DFT results

At the MS2 level, LuCu2 (Fd-3m, No. 227) shows a calculated band gap of 0.0 eV. As measured, LuCu2 (Imma) has a band gap of 0 eV (a metal, no gap).
At the rVV10 level, Al2Te5 (Cmc2_1, No. 36) (-1% biaxial strain in the (001) plane) shows a calculated band gap of 1.0 eV.
According to r2SCAN meta-GGA, Ta2TiSi2C5 (P3m1, No. 156) has a calculated band gap of 0.0 eV.
At the HSE06 hybrid DFT level, Ag4Cu2Ga (I4/mmm, No. 139) shows a calculated band gap of 0.0 eV.
At the HSE06 hybrid DFT level, RhNiP (P4/nmm) shows a calculated band gap of 0.0 eV.
At the HSEsol level, TiRu (Cmmm) shows a calculated band gap of 0.0 eV. When TiRu (B2, Pm-3m) is measured, the band gap is 0 eV (a metal, no gap).
At the AM05 level, InAlSb2 (R3m, No. 160) shows a calculated band gap of 0.3 eV.
According to DFT (PBEsol), Sc3Te2Se (P-3m1, No. 164) has a calculated band gap of 0.0 eV.
At the HSE06 hybrid DFT level, tetragonal barium plumbate (I4/mcm, No. 140) (+2% biaxial strain in the (100) plane) shows a calculated band gap of 0.4 eV.
According to PBEsol+D3, CdGaSbSe (R3m, No. 160) (-1% biaxial strain in the (0001) plane) (remark: doubtful: the gap is so narrow that the bands may be crossed or inverted) has a calculated band gap of 0.1 eV.
At the r2SCAN50 level, Ba2ScAsO6 (Fm-3m, No. 225) shows a calculated band gap of 8.3 eV.
At the GFN1-xTB (tight binding) level, Si3C2 (Cm, No. 8) (-0.8% biaxial strain in the (001) plane) shows a calculated band gap of 0.0 eV.
At the evGW@r2SCAN level, ScGaN2 (P-3m1) shows a calculated band gap of 1.7 eV.
At the HSE06 hybrid DFT level, Mn2FeSn (F-43m, No. 216) shows a calculated band gap of 0.0 eV.
According to r2SCAN meta-GGA, Al3NAs2 (I-4m2, No. 119) (at 12 GPa) has a calculated band gap of 1.0 eV.
At the vdW-DF-C09 level, LuSi2NbO8 (I-4, No. 82) shows a calculated band gap of 2.6 eV.